Calculations on HfTiC (R3m) ((0001)-plane biaxial strain: -1%) with PBE yield an average volume per atom of 14.6 Å^3/atom.
Calculations on ScIn2GaN4 (P3m1) with PET-OMAD-S+D3(BJ) (machine-learned potential) yield an average volume per atom of 13.9 Å^3/atom.
Calculations on AuCuGe2 (P-3m1) with PET-MAD-S 1.6 (machine-learned potential) yield an average volume per atom of 17.3 Å^3/atom.
Calculations on AuCu2Sn (P-6m2) with PBEsol yield an average volume per atom of 17.3 Å^3/atom.
Calculations on Tl4C2Ge (R3m) with LDA yield an average volume per atom of 21.8 Å^3/atom.
Calculations on LiPd7 (Fm-3m) with PBE yield an average volume per atom of 15.0 Å^3/atom.
With PBE, we obtain for Ga2Al2GeO8 (C2/m) (ε_[001] = +2.4%, uniaxial) an average volume per atom of 11.0 Å^3/atom.
As measured, CdTe (F-43m) has a volume of 34.01 Å³/atom (diffraction). With r²SCAN, we obtain for wurtzite cadmium telluride an average volume per atom of 35.3 Å^3/atom.
With CHGNet 0.3.0 (machine-learned potential), we obtain for Nb2VN3 (Cm) (+3% uniaxial strain along [001]) an average volume per atom of 10.4 Å^3/atom.
Calculations on Si3GeN4SeO (P1) (P1 order with 54% unlike pairs) with MACE-MPA-0 (machine-learned potential) yield an average volume per atom of 13.9 Å^3/atom.
With PBEsol, we obtain for HfTa2WC4 (R3m) ((0001)-plane biaxial strain: -3%) an average volume per atom of 10.6 Å^3/atom.
Calculations on tantalum arsenide (I41md) ((001)-plane biaxial strain: -1.5%) with LDA yield an average volume per atom of 16.5 Å^3/atom.
Calculations on YAlGa2N4 (I-4) with r²SCAN yield an average volume per atom of 12.6 Å^3/atom.
With SevenNet-0 (machine-learned potential), we obtain for PZT 50/50 (Pmm2) an average volume per atom of 14.5 Å^3/atom.
With PBEsol, we obtain for ScIn3Ga2As6 (Cm) an average volume per atom of 26.3 Å^3/atom.
Calculations on Hf3GeO8 (Cmmm) (pressure: 12 GPa) with LAK yield an average volume per atom of 10.0 Å^3/atom.
In the lab, CdO (Fm-3m) shows a volume of 12.95 Å³/atom (diffraction). With PET-OMAD-S (machine-learned potential), we obtain for cadmium oxide (P42/mnm) an average volume per atom of 16.8 Å^3/atom.
With PET-MAD-S 1.6 (machine-learned potential), we obtain for Cd5S2SeTe2 (R3m) (-0.75% uniaxial strain along [0001]) an average volume per atom of 29.7 Å^3/atom.
Calculations on SnPtS4 (P-3m1) with r2SCAN+rVV10 yield an average volume per atom of 21.0 Å^3/atom.
With PBEsol, we obtain for skutterudite LaRu4P12 ((001)-plane biaxial strain: -0.5%) an average volume per atom of 15.2 Å^3/atom.
With PBEsol, we obtain for ordered NaCl0.75Br0.25 (P4/mmm) an average volume per atom of 21.5 Å^3/atom.
Calculations on Ru9Rh (P-6m2) ((0001)-plane biaxial strain: +2.4%) with PET-OMat-S (machine-learned potential) yield an average volume per atom of 14.3 Å^3/atom.
With PBE+U, we obtain for SrMn2Al2O7 (C2/c) an average volume per atom of 14.6 Å^3/atom.
In experiments on Sr2CuWO6 (I4/m), the volume is 12.32 Å³/atom (diffraction). Calculations on Sr2CuWO6 (I4/m) with PBE yield an average volume per atom of 12.9 Å^3/atom.
With MACE-MPA-0 (machine-learned potential), we obtain for VCo4Si10 (I4/mmm) an average volume per atom of 13.5 Å^3/atom.
Calculations on Ti3SnO8 (C2/m) (-1.2% biaxial strain in the (001) plane) with LDA yield an average volume per atom of 10.5 Å^3/atom.
With PET-OMat-S+D3(BJ) (machine-learned potential), we obtain for GaAlN2 (C2/m) an average volume per atom of 10.5 Å^3/atom.
With r2SCAN+rVV10, we obtain for Zr8C3N5 (Cm) an average volume per atom of 12.4 Å^3/atom.
When Ni (Fm-3m) is measured, the volume is 10.94 Å³/atom (diffraction). With PBE, we obtain for nickel an average volume per atom of 10.9 Å^3/atom.
With r²SCAN, we obtain for RbPF6 (R-3) (remark: doubtful: two programs disagree under PBEsol) an average volume per atom of 14.2 Å^3/atom.
With SevenNet-l3i5 (machine-learned potential), we obtain for WAg (Cmme) (remark: doubtful: it relaxed to a cell whose proportions differ from the given one's by over 8%) an average volume per atom of 17.0 Å^3/atom.
With PET-OMat-S (machine-learned potential), we obtain for YGa2Al3N6 (Cm) an average volume per atom of 12.1 Å^3/atom.